DFT results

compound & symmetry & case & functional & remark & result & experimental value \\
\hline
β-WB & Cmcm & -1.6% uniaxial strain along [010] & HSE06 & - & mean density of states in a window of roughly ±0.2 eV centred on EF 0.304 states/eV per atom; Fermi velocity averaged over the Fermi surface 8.190 10⁵ m/s; energy relative to the unstrained structure 3.451 meV atom⁻¹; uniaxial normal stress (compression negative) -6.926 GPa & - \\
tetragonal K1 Li2 Na1 Rb4 Te4 & I-42m, no. 121 & - & optB86b-vdW & doubtful: it includes the strain energy of another functional's geometry & formation enthalpy -1.03 eV atom⁻¹ & - \\
rhombohedral Ba1 Bi1 Br1 Ca1 & R-3m, no. 166 & same cell size and shape as BaCaSbBr & PBEsol & - & θD from the mean sound velocity 159.8 K & - \\
tetragonal Fe1 Ga1 Ti1 & I4mm, no. 107 & - & PET-OMat-S (machine-learned potential) & - & formation enthalpy -0.33 eV atom⁻¹ & - \\
orthorhombic Ag3 Se4 Te1 & Cmmm, no. 65 & uniaxial [001] strain of +0.5% & PET-OMat-S (machine-learned potential) & doubtful: the cells may differ in a second way, such as a distortion that only some of them made, so their differences needn't come from the stated change & energy relative to the unstrained structure -5.174 meV atom⁻¹; uniaxial normal stress (compression negative) 0.192 GPa & - \\
cubic Co1 Cu7 & Fm-3m, no. 225 & - & PBEsol & not the ground state; without LO-TO splitting & highest phonon wavenumber at q = 0 (without LO–TO splitting) 275 cm⁻¹ & - \\
monoclinic N5 Sb3 & C2/c, no. 15 & - & r2SCAN & - & cell volume per atom 17.2 Å³/atom & - \\
tetragonal Au4 Ca1 Pt2 & I4/mmm, no. 139 & uniaxial [110] strain of -2.4% & HISS & - & theoretical band gap Eg 0.00 eV & - \\
tetragonal Al1 Ga1 Sb2 & P-4m2, no. 115 & P-4m2 ordering, 22% unlike pairs & PET-OMAD-S+D3(BJ) (machine-learned potential) & - & cell volume per atom 27.8 Å³/atom & - \\
trigonal Al1 Ga7 Se6 Te2 & P3m1, no. 156 & uniaxial [1-100] strain of -1% & PET-MAD-S 1.6+D3(BJ) (machine-learned potential) & - & energy relative to the unstrained structure 0.667 meV atom⁻¹; uniaxial normal stress (compression negative) -0.843 GPa & - \\
RhSb2 & P21/c & +1.2% uniaxial strain along [100] & N12 & - & cell volume per atom 21.3 Å³/atom & unstrained RhSb2 (P21/c): volume 21.58 Å³/atom (diffraction) \\
tetragonal Ag3 Nb1 & P4/nmm, no. 129 & -1.5% strain along the [001] axis, no transverse cell relaxation & r2SCAN-L & - & reflectivity R(λ = 589 nm) 68.44 %; index of refraction at 589 nm 2.078; extinction coefficient k at 589 nm 4.106; index of refraction at 193 nm 0.931; extinction coefficient k at 193 nm 1.746 & - \\